Computed values

1. TiGeO4 (space group Pmc21): HSE06 theoretical widest gap near the Fermi level 4.577 eV, theoretical gap between filled and empty levels 4.577 eV
2. LiNbO3-type ZnSnO3 (space group R3c), Ag substituting for Sn, 1 in 8: PBEsol theoretical widest gap near the Fermi level 0.506 eV, theoretical gap between filled and empty levels 0.000 eV [lab value: undoped ZnSnO3 (R3c): band gap = 3.4 eV]
3. RbKMg₂H₆ (space group P4/mmm): v2-sregTM theoretical widest gap near the Fermi level 2.615 eV, theoretical gap between filled and empty levels 2.615 eV
4. GaAl2P3 (space group P3m1): HSE06 theoretical widest gap near the Fermi level 2.386 eV, theoretical gap between filled and empty levels 2.386 eV
5. LuCuPbSe₃ (space group Cmcm): HSE06 theoretical widest gap near the Fermi level 1.874 eV, theoretical gap between filled and empty levels 1.874 eV
6. stannite Cu₂CdGeS₄, Si_Ge, site fraction 1/4: DD-r²SCANH theoretical widest gap near the Fermi level 1.560 eV, theoretical gap between filled and empty levels 1.560 eV [lab value: undoped Cu2CdGeS4 (orthorhombic wurtzite-like, Pmn21): band gap = 2.05 eV (quoted from earlier experiment)]
7. BaAu₂SiS₃Se (space group P1), P_S (site 3 of 3), with 8.33% phosphorus: HSE06 theoretical widest gap near the Fermi level 1.540 eV, theoretical gap between filled and empty levels 0.000 eV
8. Pb₇SnS₆Se₂ (space group P1̄): WC theoretical widest gap near the Fermi level 0.224 eV, theoretical gap between filled and empty levels 0.224 eV
9. La₂Sn₂O₇ pyrochlore: evGW@r²SCAN theoretical widest gap near the Fermi level 5.256 eV, theoretical gap between filled and empty levels 5.256 eV [lab value: optical gap = 3.93 eV (cubic, hydrothermal powder, 13 nm crystallites, from absorption edge, UV-vis diffuse reflectance)]
10. In5Al2P7 (space group P1), Ge substituting for In (site 2 of 5), 1 in 10: HSE06 theoretical widest gap near the Fermi level 1.589 eV, theoretical gap between filled and empty levels 0.000 eV
11. NaMgAsO4 (space group I-4), Mo substituting for As, 1 in 5: r²SCAN+rVV10 theoretical widest gap near the Fermi level 4.098 eV, theoretical gap between filled and empty levels 0.456 eV
12. Cs₃TeO₃F₃ (space group R3), S_O, site fraction 1/9: HSE06 theoretical widest gap near the Fermi level 3.722 eV, theoretical gap between filled and empty levels 3.722 eV